DFT results

Q: What does MACE-MPA-0 (machine-learned potential) give for vanadium monohydride in Fm3̄m (in the NiH lattice) (remark: without LO-TO splitting)?
A: The top zone-centre optical mode is 1405 cm-1.

Q: What does PBEsol give for In3Ga2AlAs6 in P-4m2 (remark: without LO-TO splitting)?
A: The top zone-centre optical mode is 355 cm-1.

Task: estimate the PBE result for cubic strontium fluoride (under biaxial strain of +1% in the (110) plane) (remark: without LO-TO splitting).
Answer: top zone-centre optical mode 269 cm-1
When unstrained SrF2 (fluorite, Fm-3m) is measured, the highest zone-centre phonon is 383 cm⁻¹ (300 K).

Task: estimate the PBEsol result for GaAlAs₂ in P3m1 (remark: without LO-TO splitting).
Answer: top zone-centre optical mode 354 cm-1

Task: estimate the SevenNet-l3i5 (machine-learned potential) result for Ti₂NbCN₂ in P3m1 (remark: without LO-TO splitting).
Answer: top zone-centre optical mode 587 cm-1

Task: estimate the PBE result for NiHgZn₂ in P4/mmm (remark: without LO-TO splitting).
Answer: top zone-centre optical mode 198 cm-1

Q: What does PBE+D3(BJ) give for Al₂TeSe in R3m (remark: without LO-TO splitting)?
A: The top zone-centre optical mode is 447 cm-1.

Task: estimate the PBEsol+D3 result for CaSe₂ in I4/mmm (uniaxially strained by +3% along [001], zero transverse strain) (remark: without LO-TO splitting).
Answer: top zone-centre optical mode 226 cm-1

Q: What does PBE+D3(BJ) give for sulphur in P3₁21 (under biaxial strain of +2.4% in the (112̄0) plane) (remark: without LO-TO splitting)?
A: The top zone-centre optical mode is 460 cm-1.
Experimentally, unstrained S (Fddd) has a highest zone-centre phonon of 476.8 cm⁻¹ (vibrational spectroscopy below 20 K).

Task: estimate the PET-OMat-S+D3(BJ) (machine-learned potential) result for Cs2Cd3P2Se in P6/mmm (remark: without LO-TO splitting).
Answer: top zone-centre optical mode 417 cm-1

Q: What does PET-MAD-S 1.6 (machine-learned potential) give for Sc₂PBr in P4/mmm (pressure: 4 GPa) (remark: without LO-TO splitting)?
A: The top zone-centre optical mode is 223 cm-1.

Task: estimate the PBE result for Cu₅ClBr₄ in I4/mmm (remark: without LO-TO splitting).
Answer: top zone-centre optical mode 176 cm-1

Task: estimate the PBE+D3 result for Cd2SeTe in P3m1 (remark: without LO-TO splitting).
Answer: top zone-centre optical mode 176 cm-1

Task: estimate the PET-MAD-S 1.6 (machine-learned potential) result for CsGeClI₂ in P4/mmm (remark: without LO-TO splitting).
Answer: top zone-centre optical mode 83 cm-1

Q: What does PBE give for zirconium silicon sulfide in P4/nmm (remark: without LO-TO splitting)?
A: The top zone-centre optical mode is 344 cm-1.
As measured, it has a highest zone-centre phonon of 347 cm⁻¹ (tetragonal PbFCl-type, single crystal, 300 K, Raman spectroscopy).

Task: estimate the PBE result for Sc₃AlGaN₅ in Imm2 (under biaxial strain of +2.25% in the (010) plane) (remark: without LO-TO splitting).
Answer: top zone-centre optical mode 620 cm-1